First-principles data

Rb2LaNb2O7Cl (#123) by PBE0 => cell volume per atom 18 A^3/atom; vs experiment: volume 17.33 Å³/atom (diffraction)
YCu6Ge2 (#123) by r²SCAN => cell volume per atom 14 A^3/atom
TlInS2 (#166) by r²SCAN => cell volume per atom 24 A^3/atom; vs experiment: volume 23.39 Å³/atom (diffraction)
CuAl2-type Mo2B by r²SCAN => cell volume per atom 12 A^3/atom; vs experiment: volume 12.15 Å³/atom (diffraction)
MgTi4N5 (#87) by r²SCAN => cell volume per atom 9 A^3/atom
Ba2CuO3 (#71) by r²SCAN => cell volume per atom 17 A^3/atom
Mg2CdO3 (#164) by r²SCAN => cell volume per atom 11 A^3/atom
6R-CaSi2 (#166) by r²SCAN => cell volume per atom 22 A^3/atom; vs experiment: CaSi2 (P-3m1): volume 22.25 Å³/atom (diffraction)
Sr3(AsO4)2 (#166) by r²SCAN => cell volume per atom 14 A^3/atom
Y3Rh2Cu (#164) by r²SCAN => cell volume per atom 20 A^3/atom
Ge3AsP2 (#12) by r2SCAN+rVV10 => cell volume per atom 22 A^3/atom
Ti3TaC4 (#221) by r²SCAN => cell volume per atom 10 A^3/atom
Li2ThPt2 (#166) by r²SCAN => cell volume per atom 18 A^3/atom
BaMg3GeAs (#12), treated as non-magnetic by r²SCAN => cell volume per atom 26 A^3/atom
Cu2Al3 (#164) by r²SCAN => cell volume per atom 15 A^3/atom
UMn6Ge6 (#71) by r²SCAN => cell volume per atom 15 A^3/atom